Computed values

compound, symmetry, system, functional, remark, result, expt.
MgCu6Al, P-6m2, "neutral Mg-on-Cu antisite (site 1 of 2), 24-atom cell", DFT-PBEsol, -, D(E) averaged from about 0.4 eV below to about 0.4 eV above EF 0.307 states/eV per atom, -
Ti2O3, Immm, "N substituting for O (site 1 of 2), 1 in 27", DFT (LDA), doubtful: it includes the strain energy of another functional's geometry, ΔE_sub 1.93 eV, -
orthorhombic Hf3Co2Ni2Si5, "Pmm2, #25", -, DFT-HSE06, -, D(E) averaged from about 0.4 eV below to about 0.4 eV above EF 0.381 states/eV per atom, -
CaMg2Rh, Pnma, -, DFT-PBEsol, -, lattice constant a 7.771 Å; unit-cell edge length b 7.862 Å; c-axis lattice parameter 5.599 Å, -
monoclinic Si5C, "Cm, #8", "Si-site Sb (site 5 of 10), 5% Sb", GFN1-xTB (tight binding), -, D(E) averaged from about 0.4 eV below to about 0.4 eV above EF 0.195 states/eV per atom, -
tetragonal KGaPo2(100) slab, "I4/mcm, #140", 8.7 Å film, optB88-vdW, -, ionization potential 5.00 eV, -
tetragonal Ba2Nb5O9, "P4/mmm, #123", "Nb-site In (5-fold site), 1 in 10", DFT-r2SCAN, -, ΔE_sub 2.87 eV, -
tetragonal LaTa2Fe3, "P4/mmm, #123", -, AM05, -, D(E) averaged from about 0.2 eV below to about 0.2 eV above EF 0.858 states/eV per atom, -
tetragonal Nb3W2Mo, "P4mm, #99", -, DFT-HSE06, doubtful: it includes the strain energy of another functional's geometry, ΔHf -0.08 eV per atom, -
Pd7Ni5, C2/m, "(100) surface, 10.9 Å film", DFT-PBEsol, -, D(E) averaged from about 0.2 eV below to about 0.2 eV above EF 1.601 states/eV per atom; DOS spin polarization near EF -68.85 %; highest spin magnetic moment among all atomic sites 0.890 μ_B, -
cubic Sc2Pd, "Fd-3m, #227", "Pd-site Ag, 1 in 8", SOGGA, doubtful: it includes the strain energy of another functional's geometry, ΔE_sub 1.30 eV, -
orthorhombic Sc5GaN6, "Pmmm, #47", "neutral Sc vacancy defect (site 1 of 3), 48-atom cell, from the pure elements", DFT-r2SCAN, -, formation energy 9.73 eV, -
CuZnGaSe3, Cm, "Cd substituting for Zn, 1 in 6", DFT-HSE06, doubtful: it includes the strain energy of another functional's geometry, ΔE_sub 0.35 eV, -
palmierite-type Ba3Nb2O8, R-3m, "Bi substituting for Nb, 1 in 4", DFT-PBEsol, -, ΔE_sub 7.62 eV, -
CaMgY2, -, "(110) film, about 8 Å thick (on the ordered crystal's own axes), with Sr for the outermost Ca", EV93, -, D(E) averaged from about 0.2 eV below to about 0.2 eV above EF 1.531 states/eV per atom, -
orthorhombic TiTe, "Pnma, #62", "Te-site Cl, 1 in 16", DFT-r2SCAN, -, ΔE_sub -0.10 eV, -
SrMgAg2Ga2, -, "(10-10) film, about 12 Å thick, with Hg for the outermost Ag", DFT-r2SCAN, doubtful, electron work function 4.24 eV, -
Li2MgTiO4, I-4m2, "neutral Ti-on-Mg antisite, 40-atom cell", B3LYP, -, calculated largest eigenvalue gap in the neighborhood of the Fermi level 3.552 eV; calculated energy gap between occupied and unoccupied states 0.000 eV, -
orthorhombic Rb2CuTaSe4, "Fddd, #70", -, DFT-HSE06, -, lattice constant a 5.808 Å; unit-cell edge length b 14.26 Å; c-axis lattice parameter 25.05 Å; theoretical density 4.684 g/cm3; nearest-neighbor distance averaged over all atoms 2.712 Å; smallest interatomic separation 2.404 Å, "a = 5.782, b = 13.924, c = 24.653 Å (diffraction, on the paper's own axes)"
monoclinic InGa3Al2As6, "C2, #5", -, r²SCAN+D3(BJ)-ATM, -, calculated band-gap energy 1.26 eV, -
tetragonal NbAu4Ag(110) slab, "P4/mmm, #123", 8.1 Å film, DFT (LDA), doubtful: it includes the strain energy of another functional's geometry, γ_surf 1.78 J m⁻², -
Y6NiSn2, P-62m, "Pb substituting for Sn, 1 in 6", PET-MAD-S 1.6 (machine-learned potential), -, ΔE_sub 0.29 eV, -
Sr2CdSb2, Cmc21, "(110) surface, 9.1 Å film", DFT-PBEsol, -, electron affinity 2.35 eV, -
KO3I, P21/m, "(010) surface, 9.6 Å film", DFT-PBEsol, -, ionization potential 6.48 eV, -
AgNiTe2, R-3m, "Mg substituting for Ag, 1 in 7", DFT (LDA), doubtful: it includes the strain energy of another functional's geometry, ΔE_sub -1.04 eV, -
MgHg2Zn2Se5, I-4m2, "(100) surface, 8.3 Å film", PBEsol+D3(BJ), -, electron affinity 4.41 eV, -
hexagonal TaSnSe2, "P63/mmc, #194", "Ta-site Hf, 1 in 8", DFT-PBEsol, -, D(E) averaged from about 0.4 eV below to about 0.4 eV above EF 0.422 states/eV per atom, -
cubic SrIn2O4, "Fd-3m, #227", "O-site H, 1 in 16", SCAN+rVV10, -, calculated largest eigenvalue gap in the neighborhood of the Fermi level 2.495 eV; calculated energy gap between occupied and unoccupied states 0.000 eV, "undoped SrIn2O4 (tunnel structure, Pnma): band gap = 3.6 eV"
hexagonal NbNiB, "P-62m, #189", -, DFT-HSE06, "doubtful: the average over energy may be far from the value at the Fermi level itself, and can even change the other way", D(E) averaged from about 0.4 eV below to about 0.4 eV above EF 0.310 states/eV per atom, -
rhombohedral La3InO, "R-3m, #166", -, DFT-HSE06, -, D(E) averaged from about 0.4 eV below to about 0.4 eV above EF 0.522 states/eV per atom, -
tetragonal Cr3Al4, "I4/mmm, #139", -, DFT-r2SCAN, doubtful: it includes the strain energy of another functional's geometry, ΔHf -0.07 eV per atom, -
orthorhombic Al4CO4, "Cmc21, #36", "O-site Br (site 2 of 3), 1 in 16", DFT-r2SCAN, -, lattice constant a 5.799 Å; unit-cell edge length b 8.613 Å; c-axis lattice parameter 9.186 Å; average distance from the dopant site to its 3 nearest neighbors 2.507 Å; volume change per atom 2.939 %, -